Zn2Si (Fm-3m, #225), under biaxial strain of +2% in the (001) plane, other dimensions fixed; DFT (r2SCAN); mean distance to the nearest neighbour: 2.562 Å; shortest distance from Zn to its first shell of neighbours: 2.562 Å; longest distance from Zn to its first shell of neighbours: 2.562 Å
BeZn3STe3 (R3m, #160); MACE-MPA-0 (machine-learned potential); shear modulus (Hill average): 23.66 GPa; Young's modulus (Hill average): 61.37 GPa; elastic constant C11: 87.51 GPa; elastic constant C12: 34.96 GPa; elastic constant C13: 26.00 GPa; elastic constant C33: 104.4 GPa
Sc3S2 (R-3m, #166), under +4.5% shear between [11-20] and [0001]; AM05; density of states within about 0.2 eV of the Fermi level: 0.958 states/eV per atom
Al5P2As2Bi (R3m, #160), (0001)-plane biaxial strain: -0.5%; hybrid DFT (HSE06) (remark: doubtful); calculated smallest direct gap: 0.713 eV
CuBS2 (I-42d, #122); DFT (r2SCAN); mean electronic relative permittivity: 7.784; long-wavelength refractive index (mean over directions): 2.790
Na3H2At (I4/mmm, #139); PET-MAD-S 1.6+D3(BJ) (machine-learned potential); lowest optical phonon at the zone centre (negative if imaginary): 69.18 cm⁻¹
KLiHgTe2 (I-4m2, #119); PET-OMAD-S (machine-learned potential); bulk modulus: 20 GPa
beta-molybdenum disilicide (P6222, #180); DFT-PBEsol; lowest optical phonon at the zone centre (negative if imaginary): 193.4 cm⁻¹
BaCdSn2Se4 (C2/m, #12); DFT (r2SCAN); volume: 29.2 Å³ per atom
Pd2NiAl3 (P4/mmm); DFT-PBEsol; energy of formation: -0.81 eV per atom
delafossite silver gallium oxide (R-3m, #166), -2% strain applied along the [0001] axis; PET-MAD-S 1.6 (machine-learned potential); volume: 11.8 Å³ per atom [observed: unstrained AgGaO2 (Pna21): volume 13.59 Å³/atom (293 K, diffraction)]
Hf4AlSiC2 (P-6m2, #187); hybrid DFT (HSE06); density of states within about 0.2 eV of the Fermi level: 0.307 states/eV per atom
rutile lead dioxide, -1.5% strain applied along the [100] axis; r²SCAN+rVV10 (remark: doubtful: the cells may differ in a second way, such as a distortion that only some of them made, so their differences needn't come from the stated change); energy relative to the unstrained cell: -0.196 meV/atom; uniaxial stress, positive in tension: -0.487 GPa
Y3PdIn2 (P-3m1, #164); PBEsol+DMFT; largest lasting moment of a d shell in the paramagnet: 0.026 μB; largest instantaneous moment of a d shell: 0.744 μB; mass enhancement of the quasiparticles: 1.006
In3Te4 (R-3m, #166), +1.5% axial strain along [1-100] at fixed cross-section; DFT (LDA); calculated band gap: 0.00 eV
RuPtNiSi3 (R3m, #160); DFT (LDA) (remark: doubtful: it includes the strain energy of another functional's geometry); energy of formation: -0.31 eV per atom